Simulation summary

I6 Pb2 V1 (space group C2/m), keeping the VSn2I6 lattice by r2SCAN+rVV10 (remark: without LO-TO splitting) → highest Γ-point phonon frequency 190 cm⁻¹
Br2 Pt1 Se1 (space group P21/m), keeping the PtTeBr2 lattice by r2SCAN+rVV10 (remark: without LO-TO splitting) → highest Γ-point phonon frequency 249 cm⁻¹
strontium metatantalate (space group C2/m), shear strain of +1.2% between the [100] and [010] directions by r²SCAN (remark: without LO-TO splitting) → highest Γ-point phonon frequency 859 cm⁻¹
zirconium orthogermanate (space group I41/a), (100) in-plane biaxial strain of -1.6% by HSE (remark: without LO-TO splitting) → highest Γ-point phonon frequency 824 cm⁻¹; vs measured: unstrained ZrGeO4 (I41/a): highest zone-centre phonon = 802 cm⁻¹ (powder, Raman spectroscopy)
Cd3 Se1 Te5 Zn3 (space group P3m1), at a pressure of 1.5 GPa by GGA-PBEsol (remark: without LO-TO splitting) → highest Γ-point phonon frequency 224 cm⁻¹
Ca1 H6 Pd1 (space group R-3m) by HSE (remark: without LO-TO splitting) → highest Γ-point phonon frequency 2072 cm⁻¹
C1 P4 Sn2 (space group Aea2) by PET-OMat-S (machine-learned potential) (remark: without LO-TO splitting) → highest Γ-point phonon frequency 1283 cm⁻¹
Ca4 Cs2 K1 Rb1 Sb4 (space group I4mm), -1% uniaxial deformation along [100] by GGA-PBEsol (remark: without LO-TO splitting) → highest Γ-point phonon frequency 225 cm⁻¹
Fe1 Nb2 V3 (space group R-3m) by HSE (remark: without LO-TO splitting) → highest Γ-point phonon frequency 426 cm⁻¹
La1 O1 P1 Zn1 (space group R-3m), -3% uniaxial deformation along [11-20] by GGA-PBEsol (remark: without LO-TO splitting) → highest Γ-point phonon frequency 407 cm⁻¹
As1 Au2 Cu1 S4 (space group I-42m), keeping the CuAu2AsSe4 lattice by GGA-PBEsol (remark: without LO-TO splitting) → highest Γ-point phonon frequency 229 cm⁻¹
As2 Ga3 In2 P3 (space group R3m) by GGA-PBEsol (remark: without LO-TO splitting) → highest Γ-point phonon frequency 361 cm⁻¹
Cr1 Ir1 Ru5 Ti1 (space group Amm2) by GGA-PBEsol (remark: without LO-TO splitting) → highest Γ-point phonon frequency 247 cm⁻¹
P2 Pb1 Zn1 (space group I-42d), (001) in-plane biaxial strain of +1% by PET-OMat-S+D3(BJ) (machine-learned potential) (remark: without LO-TO splitting) → highest Γ-point phonon frequency 338 cm⁻¹
Hf1 O8 Si1 Zr2 (space group I-42m), at a pressure of 5 GPa by r²SCAN (remark: without LO-TO splitting) → highest Γ-point phonon frequency 868 cm⁻¹
Ba2 Pb1 Se4 Sr1 (space group P2/m) by PET-OMat-S (machine-learned potential) (remark: without LO-TO splitting) → highest Γ-point phonon frequency 137 cm⁻¹